DFT results

* FeNi2 (Fmmm): GGA-PBEsol density of states within about 0.4 eV of the Fermi level 1.009 states/eV per atom, spin polarisation near the Fermi level -42.20 %, largest spin moment on one atom 2.558 μB
* RuCo3Si8 (C2/m), at 4.5 GPa: GGA-PBEsol density of states within about 0.4 eV of the Fermi level 0.394 states/eV per atom
* hafnium titanium tantalum nitride (HfTi2TaN4) (P3m1, no. 156), +1.8% shear strain between [0001] and [1-100]: GGA-PBEsol density of states within about 0.4 eV of the Fermi level 0.375 states/eV per atom
* tungsten niobium vanadium oxide (WNb2VO8) (Pm, no. 6), -1.5% uniaxial strain along [100]: GGA-PBEsol (remark: doubtful) density of states within about 0.4 eV of the Fermi level 0.475 states/eV per atom
* W2Sn2SSe7 (P3m1, no. 156): revPBE density of states within about 0.4 eV of the Fermi level 0.242 states/eV per atom
* Ag3CuIn8 intermetallic (C222, no. 21), -2.4% uniaxial strain along [100]: GGA-PBEsol density of states within about 0.4 eV of the Fermi level 0.371 states/eV per atom
* W3VS8 (P-6m2), -1.5% biaxial strain in the (0001) plane: DFT-LDA density of states within about 0.4 eV of the Fermi level 0.206 states/eV per atom
* hafnium zirconium tungsten carbide (Hf4ZrW3C8) (Cm, no. 8), -2.4% biaxial strain in the (001) plane: GGA-PBE density of states within about 0.4 eV of the Fermi level 0.260 states/eV per atom
* niobium tungsten titanium oxide (NbWTi2O8) (Cm, no. 8): r2SCAN meta-GGA density of states within about 0.4 eV of the Fermi level 0.148 states/eV per atom
* Heusler MnPd2Sb: GGA-PBE density of states within about 0.4 eV of the Fermi level 0.452 states/eV per atom, spin polarisation near the Fermi level -10.41 %, largest spin moment on one atom 4.044 μB; vs observed: ordered moment = 4.4 μB (for Mn, magnetic and neutron diffraction study)
* ruthenium cobalt iridium silicide (RuCoIr2Si8) (P2/m, no. 10): PW91 density of states within about 0.4 eV of the Fermi level 0.437 states/eV per atom
* hafnium niobium tungsten oxide (HfNbW2O8) (C2/m, no. 12): GGA-PBE density of states within about 0.4 eV of the Fermi level 0.537 states/eV per atom